At the r2SCAN+U level, NiMn₂(PO₄)₃ (space group C2) shows a mean atomic volume of 12 Å3/atom.

At the r2SCAN level, Fe₆ZnInN₂ (space group R-3m) shows a mean atomic volume of 12 Å3/atom.

At the r2SCAN level, LiMgInCl6 (space group P-31c) shows a mean atomic volume of 23 Å3/atom.

At the r2SCAN level, BaAu₃Si (space group P4/nmm) shows a mean atomic volume of 23 Å3/atom.

At the r2SCAN+rVV10 level, La₂Te₅O₁₃ (space group P-1) shows a mean atomic volume of 16 Å3/atom.

According to r2SCAN, PaPd₆In (space group P4/mmm) has a mean atomic volume of 17 Å3/atom.

At the r2SCAN+rVV10 level, NaTlSr₂I₆ (space group R3) shows a mean atomic volume of 44 Å3/atom.

At the r2SCAN+rVV10 level, C12H9Cl2N5OZn2 (space group C2/c) shows a mean atomic volume of 11 Å3/atom.

At the r2SCAN+rVV10 level, C22H13IO2 (space group P-1) shows a mean atomic volume of 11 Å3/atom.

According to r2SCAN+rVV10, Cd₂As₃I (space group C2/c) has a mean atomic volume of 27 Å3/atom. Measurements on it find a volume of 26.35 Å³/atom (diffraction).

At the r2SCAN level, Sr₃MgGe₂ (space group Ibam) shows a mean atomic volume of 31 Å3/atom.

At the r2SCAN+rVV10 level, Cs₂SnTeSe₂ (space group C2/m) shows a mean atomic volume of 43 Å3/atom.

At the r2SCAN level, Sr₂ZnIrO₆ (space group P-1) shows a mean atomic volume of 12 Å3/atom.

At the r2SCAN+U level, Eu₂Cu(SO₄)₂(OH)₄ (space group P2₁/c) shows a mean atomic volume of 11 Å3/atom. When it is measured, the volume is 10.97 Å³/atom (293 K, diffraction).

According to r2SCAN+rVV10, Cs2RuBr2Cl4 (space group I4/mmm) has a mean atomic volume of 30 Å3/atom.

At the r2SCAN level, YCu₃O₂(SeO₃)₂Cl (space group Pmmn) shows a mean atomic volume of 14 Å3/atom.

At the r2SCAN+rVV10 level, (BBrCl2)(BCl3) (space group Pm) shows a mean atomic volume of 26 Å3/atom.

At the r2SCAN level, GdPdCd (space group P-62m) shows a mean atomic volume of 22 Å3/atom. As measured, GdPdCd (P-62m) has a volume of 21.67 Å³/atom (diffraction).

At the r2SCAN+rVV10 level, C₂₀H₃₂CoN₁₀O₈ (space group P-1) shows a mean atomic volume of 9 Å3/atom.

According to r2SCAN, MgPtO₃ (space group Cmcm) has a mean atomic volume of 10 Å3/atom.

According to r2SCAN, LaPdGa4 (space group Cmcm) has a mean atomic volume of 19 Å3/atom.

According to r2SCAN, YThAl₆ (space group P-6m2) has a mean atomic volume of 21 Å3/atom.

At the r2SCAN level, Y3HfFe8 (space group R3m) shows a mean atomic volume of 16 Å3/atom.

According to r2SCAN, Zn₁₁InGa (space group C2/m) has a mean atomic volume of 16 Å3/atom.

According to r2SCAN, MgBe2H6 (space group Ibam) has a mean atomic volume of 10 Å3/atom.

At the r2SCAN level, CuAu₆Al (space group I4/mmm) shows a mean atomic volume of 16 Å3/atom.

At the r2SCAN level, RbTa₃O₆(TeO₃)₂ (space group Pbcm) shows a mean atomic volume of 15 Å3/atom.

At the r2SCAN+rVV10 level, Cs2PoO3 (space group P-3) shows a mean atomic volume of 26 Å3/atom.

At the r2SCAN level, FePt4Ag (space group P4/mmm) shows a mean atomic volume of 15 Å3/atom.

According to r2SCAN+rVV10, Sn₅GeSb₄ (space group I4/mmm) has a mean atomic volume of 27 Å3/atom.

According to r2SCAN+U, CaMnO₂ (space group Fd-3m) has a mean atomic volume of 12 Å3/atom.

At the r2SCAN level, YRuIn₅ (space group P4/mmm) shows a mean atomic volume of 23 Å3/atom.